NiBa4AsO8 (Cmmm), on the lattice of Ba4NiSbO8 by HSE06 hybrid DFT => net magnetic moment μ 0.1 μB/atom
MnSeTe (P3m1) by LDA (VWN) => net magnetic moment μ 1.0 μB/atom
Co2B (I4/mcm), spins alternating (001) planes by AM05 => net magnetic moment μ 0.0 μB/atom [lab value: Co2B (I4/mcm): net moment 0.54 μB/atom (at a low temperature, by magnetometry, on a single crystal)]
GdCa3NP2 (Immm) by DFT (PBEsol) => net magnetic moment μ 1.0 μB/atom
EuC2 (C2/c) by r2SCAN+SOC => net magnetic moment μ 2.3 μB/atom [lab value: EuC2 (I4/mmm): saturation moment per atom 2.333 μB (magnetization)]
TiY3O6 (R3) by r2SCAN+D3(BJ)-ATM => net magnetic moment μ 0.1 μB/atom
Ti5Co4Al (P4/mmm) by optB86b-vdW => net magnetic moment μ 0.2 μB/atom
RhCo4Ir3 (P4mm) by DFT (PBEsol) => net magnetic moment μ 0.7 μB/atom
Sn2Cr (P6222), +1.5% biaxial strain in the (0001) plane by HSE06 hybrid DFT => net magnetic moment μ 1.2 μB/atom
Cu2YO4 (I41/a), +1.5% biaxial strain in the (001) plane by DFT (PBEsol) => net magnetic moment μ 0.1 μB/atom
Cu2NiCo3 (Amm2) by r2SCAN meta-GGA => net magnetic moment μ 1.0 μB/atom
GaRh2Mn (Fm-3m) by r2SCAN meta-GGA => net magnetic moment μ 1.1 μB/atom
tetragonal rutile VO2, spins up-down-up-down by DFT-LDA => net magnetic moment μ 0.0 μB/atom
Pt9MnHf2 (P4/mmm) by rSCAN => net magnetic moment μ 0.4 μB/atom
Co8W3Ti (P-4m2) by r2SCAN meta-GGA => net magnetic moment μ 1.2 μB/atom
1T-VTe2, +1.5% biaxial strain in the (0001) plane by rev-vdW-DF2 => net magnetic moment μ 0.3 μB/atom
Pt3Co3Fe (Cm) by HSE06 hybrid DFT => net magnetic moment μ 1.5 μB/atom
Pt7MnSi2 (I4/mmm) by r2SCAN meta-GGA => net magnetic moment μ 0.4 μB/atom
NaFeH3 (P63/mmc), spins up-down-up-down by DFT (PBEsol) => net magnetic moment μ 0.0 μB/atom
CsUAuS3 (Cmcm) by DFT-LDA => net magnetic moment μ 0.3 μB/atom
rutile MnO2 by r2SCAN+SOC => net magnetic moment μ 0.0 μB/atom
ZnRh2Np2 (P4/mbm) by HSE06 hybrid DFT => net magnetic moment μ 1.6 μB/atom
NpSe2 (P4/nmm) by HSE06 hybrid DFT => net magnetic moment μ 1.3 μB/atom
Co8WTiTa2 (P-4m2) by DFT (PBEsol) => net magnetic moment μ 0.2 μB/atom
CuCo2Ca2 (Immm), spins 120° spiral by DFT (PBEsol) => net magnetic moment μ 0.0 μB/atom
CrAuSe4 (P2/m), spins up-up-down by DFT-LDA => net magnetic moment μ 0.2 μB/atom
Fe2Co7Pt3 (Cm) by WC => net magnetic moment μ 1.5 μB/atom
Co6FePt (Cmmm) by r2SCAN meta-GGA => net magnetic moment μ 1.8 μB/atom
WV2O6 (P42/mnm) by r2SCAN meta-GGA => net magnetic moment μ 0.4 μB/atom
NiO (R-3m), +1.5% uniaxial strain along [1-100] by PBEsol+U => net magnetic moment μ 0.0 μB/atom
AlMnLa3S7 (P63), spins alternating (0001) planes by PBEsol+SOC => net magnetic moment μ 0.0 μB/atom
Co2NiCu (P21/m), +3% uniaxial strain along [100], other dimensions held by DFT (PBEsol) => net magnetic moment μ 0.9 μB/atom